| Formula | Symmetry | System | experiment | Theory | Result |
|---|---|---|---|---|---|
| Cd3PSb | Pmm2 | - | - | PET-MAD-S 1.6 (machine-learned potential) | lowest optical-branch frequency at the BZ center (negative for an imaginary mode) 28.34 1/cm |
| HfO6Sc2Sn | R-3 | under an applied pressure of 3 GPa | - | PBE | direction-averaged hole mass m_h (harmonic mean) 1.611 mₑ |
| Ba2O8Si2Ti | P4bm | - | a = 8.518, c = 5.211 Å (diffraction), density 4.45 g/cm³ (fresnoite, single crystal, calculated from X-ray cell, X-ray density) | PBE | a-axis lattice constant 8.622 Å; cell length c 5.313 Å; density ρ 4.261 g/cm³; average nearest-neighbor distance 1.804 Å |
| ordered Hg0.125Zn0.875Te | Pm | - | - | HSE06@PBE | calculated smallest direct gap 1.626 eV |